Computed values

Crystal  Space group  System  Method  Remark  Average volume per atom [A^3/atom]  measured
Ga4CdSb4S  R3m  +2.4% uniaxial strain parallel to [11-20]  vdW-DF2  -  32  -
C7H4BrNS  P21  at 1.5 GPa  r²SCAN+D3(BJ)  -  11  -
intermetallic ZrRuCo4  F-43m  +1% (001) biaxial strain  PBEsol  -  13  -
ScGaN2 (scandium gallium nitride)  P3m1  at 3 gigapascals  LDA  -  12  -
intermetallic Fe3Sn  P6_3/mmc  +0.5% uniaxial strain parallel to [1-100]  PBEsol  -  13  unstrained Fe3Sn (P63/mmc): volume 13.98 Å³/atom (diffraction)
Ga4In3Sb4As3  R3m  +2.4% (0001) biaxial strain  r2SCAN  -  30  -
Bi2WO6  C2/m  -  PBEsol  -  14  volume 14.40 Å³/atom (diffraction)
Mg3GeZn3O7  R3m  -  PBEsol  -  12  -
intermetallic Au2NiSn  R3m  -  HSE06  -  18  -
intermetallic CoCu6  Fmmm  -  r2SCAN  -  11  -
VHf2TaSi4 (vanadium hafnium tantalum silicide)  Pmmm  -  PBEsol  -  15  -
Li2Ge2Se3  C2/m  -  HSE06  -  24  -
In2ZnPdIr2Hf3  Amm2  -  PBEsol  -  18  -
MoWSSe3  P2_1/m  -  r²SCAN+D3(BJ)  -  20  -
intermetallic WAl5  R32  -  EAM (force field)  doubtful: it relaxed to a cell whose proportions differ from the given one's by over 8%  17  -
intermetallic Pu3Sn  P4mm  -  PBEsol  -  23  -
intermetallic Ba2Cu4Sn3Bi  P-4m2  -  LDA  -  23  -
Sr3Li2Zn2Sb4  P-3m1  -  MACE-MPA-0 (machine-learned potential)  -  28  -
intermetallic Zr5Al3  I4/mcm  -  PET-OMat-S (machine-learned potential)  -  21  -
MgZnSe2 (magnesium zinc selenide)  Pmc2_1  -  PET-MAD-S 1.6 (machine-learned potential)  -  25  -
Hg4CdS2Se3  Imm2  -  Stillinger-Weber (force field)  -  27  -
Ga7As4Sb3  R3  -  PBEsol0  -  24  -
MoCoGe  Pnma  at 2 GPa  PBEsol  -  13  -
intermetallic AuCuZn2  Pmmn  -0.8% (001) biaxial strain  PET-OMat-S (machine-learned potential)  -  15  unstrained AuCuZn2 (Fm-3m): volume 14.26 Å³/atom (diffraction)